Calculated properties

DFT-LDA gives the (11-20) surface of barium disilicide (BaSi2) (P6/mmm) (16.4 Å film) (remark: doubtful: it includes the strain energy of another functional's geometry) a surface energy γ of 0.56 J m-2.

DFT (PBE) gives Cd_Ga in NaGaSi2O6 clinopyroxene (1 in 4) (remark: doubtful: a missing or small moment may come from starting with too little spin, or none) a computed largest gap near E_F of 4.173 eV and a computed E_gap (HOMO-LUMO) of 0.000 eV.

DFT (PBEsol) predicts that P substituting for C (site 2 of 4) in 8H-SiC (P63mc) (12.5% P) has a computed E_gap (HOMO-LUMO) of 0.000 eV.

DFT-LDA gives the (100) surface of thorium copper silicide ThCu2Si2 (I4/mmm) (6.1 Å film) a work function Φ of 4.45 eV.

DFT (PBEsol) predicts that the (110) surface of BaCaSi4 (C2221) (13.0 Å film) has a surface energy γ of 0.76 J m-2.

PBE+D3(BJ) predicts that W2Se3S (Cm) has an atomic volume of 19.3 Å^3/atom.

DFT (PBE) predicts that the tetragonal lanthanum dicarbide(110) surface (I4/mmm) (11.2 Å film) has an electronic DOS in a window of about ±0.2 eV centered on the Fermi energy of 0.376 states/eV per atom.

DFT (PBE) predicts that B_C in Ge2SiC (Pmm2) (1 in 8) has a lattice parameter a of 3.323 Å, a unit cell dimension b of 3.722 Å, a cell parameter along the c axis of 5.353 Å, an average bond length at the dopant site (4 nearest neighbors) of 2.090 Å and a relative change in volume per atom of 0.885 %.

DFT-LDA gives a two-dimensional crystal of YCI an electronic DOS in a window of about ±0.4 eV centered on the Fermi energy of 0.246 states/eV per atom.

vdW-DF-cx predicts that the (10-10) surface of indium gallium sulfide InGaS3 (R32) (5.5 Å film) has an electron affinity (EA) of 4.30 eV.

r2SCAN meta-GGA gives the Li5NCl2(11-20) surface (R-3m) (5.4 Å film) a surface energy γ of 0.49 J m-2.

r2SCAN meta-GGA predicts that a neutral Sn interstitial in Si4Sn3Ge (P-43m) (32-atom cell) has a max. displacement of host atoms of 2.701 Å.

DFT (PBEsol) gives the L12 TiPt3(111) surface (Pm-3m) (11.3 Å film) a work function Φ of 5.34 eV. As measured, it has a work function of 5.02 eV (single crystal, (111) face, ultraviolet photoelectron spectroscopy).

PET-OMat-S (machine-learned potential) gives thiospinel CuTi2S4 (Fd-3m) a Γ-point frequency of the computational cell's topmost phonon branch of 391.9 cm^-1.

PBE+D3 predicts that the Si2CN4(100) surface (Aea2) (8.3 Å film) has an ionization energy of 6.70 eV.

r2SCAN meta-GGA predicts that the intermetallic Ru2FeSn(110) surface (Fm-3m) (8.7 Å film) has a net magnetization of 1.14 Bohr magnetons per atom.